First-principles data

formula	space group	system	functional	remark	result	measured
Bi<sub>2</sub>CoMnO<sub>6</sub>	R3	-	HSE06 hybrid DFT	-	net magnetic moment μ 0.60 μB/atom	-
CaZnOS	P6<sub>3</sub>mc	-	r2SCANh	-	calculated E<sub>g</sub> (direct) 4.07 eV; density ρ 3.70 g/cc; energy relative to competing phases 4 meV atom⁻¹	band gap = 3.7 eV (experimental value quoted from Sambrook et al. 2007), density = 3.66 g/cm³ (hexagonal, calculated from lattice parameters)
BeSe<sub>2</sub>O<sub>5</sub>	C2	-	diffusion Monte Carlo on cohesion (with LDA's fixed nodes, against r2SCAN+rVV10)	-	diffusion Monte Carlo correction to the cohesive energy -0.26 eV per atom	-
TiTa<sub>3</sub>B<sub>2</sub>N<sub>2</sub>	Amm2	-	r2SCAN meta-GGA	-	G 187 GPa; E 467 GPa	-
Ti<sub>2</sub>Fe<sub>3</sub>Sb<sub>2</sub>	R3m	-	r2SCAN+rVV10	-	G 108 GPa; E 260 GPa	-
CsAgCl<sub>3</sub>	I4/mmm	-	HSEsol	-	volume per atom 27.8 Å^3/atom	volume = 28.23 Å³/atom (diffraction)
TbIrBi	P6<sub>3</sub>mc	-	r2SCAN meta-GGA	4f moments left out	net magnetic moment μ 0.00 μB/atom	-
skutterudite Fe4CeAs12	-	-	r2SCAN meta-GGA	-	density ρ 7.42 g/cc; energy relative to competing phases -36 meV atom⁻¹; E<sub>coh</sub> 3.69 eV per atom; electronic density of states at the Fermi level N(E<sub>F</sub>) 0.07 per eV per atom	-
LiV4O8	Cc	-	r2SCAN+U	-	E<sub>f</sub> -2.43 eV per atom	-
OsAsSe	P2<sub>1</sub>3	-	DFT (PBE)	-	density ρ 10.39 g/cc; energy relative to competing phases 233 meV atom⁻¹; E<sub>coh</sub> 4.65 eV per atom; electronic density of states at the Fermi level N(E<sub>F</sub>) 1.49 per eV per atom	OsAsSe (arsenopyrite type, P21/c): density = 10.77 g/cm³ (298 K, X-ray density)
NbV<sub>3</sub>O<sub>6</sub>	R-3	-	r2SCAN+U	-	density ρ 5.24 g/cc; energy relative to competing phases 7 meV atom⁻¹	-
LiAg2SbS3	Cc	-	r2SCAN+rVV10	-	E<sub>f</sub> -0.48 eV per atom	-
TaVGe	P4/nmm	-	r2SCAN meta-GGA	-	E<sub>f</sub> -0.43 eV per atom	-
PtBr<sub>2</sub>	Pnnm	-	r2SCAN+rVV10	-	volume per atom 26.3 Å^3/atom	-
YScPt2	Pmn21	pair: Sc Y	a learned potential, in random cells that it relaxed and DFT didn't	-	ordering energy ΔE<sub>ord</sub> from a machine-learned interatomic potential, in cells optimised with that potential and not with DFT 18 meV atom⁻¹	-
LiAuI<sub>3</sub>Br	Pc	-	r2SCAN+rVV10	-	E<sub>f</sub> -0.56 eV per atom	-
LaMoO<sub>3</sub>	Pnma	-	r2SCAN meta-GGA	-	volume per atom 13.2 Å^3/atom	-
LiOsO<sub>3</sub>	R32	-	r2SCAN meta-GGA	-	magnetization μ_0M (r2SCAN) 0.00 T	-
Y<sub>2</sub>Mn<sub>3</sub>O<sub>6</sub>	P-1	-	r2SCAN+U	-	volume per atom 13.6 Å^3/atom	-
Cu2HgHfTe4	P-42m	-	r2SCAN+rVV10	-	density ρ 7.31 g/cc; E<sub>coh</sub> 3.64 eV per atom	-
YbLuCd<sub>2</sub>	Fm-3m	-	r2SCAN meta-GGA	-	G 27 GPa; E 69 GPa	-
Bi(OH)2F	P2_1/m, no. 11	-	HSE06 hybrid DFT	-	net magnetic moment μ 0.00 μB/atom	-
La<sub>2</sub>SnS<sub>5</sub>	Pbam	-	r2SCAN+rVV10	-	volume per atom 22.5 Å^3/atom	-
LuWN<sub>3</sub>	Pmc2<sub>1</sub>	-	HSE06 hybrid DFT	-	calculated E<sub>g</sub> (direct) 2.22 eV	-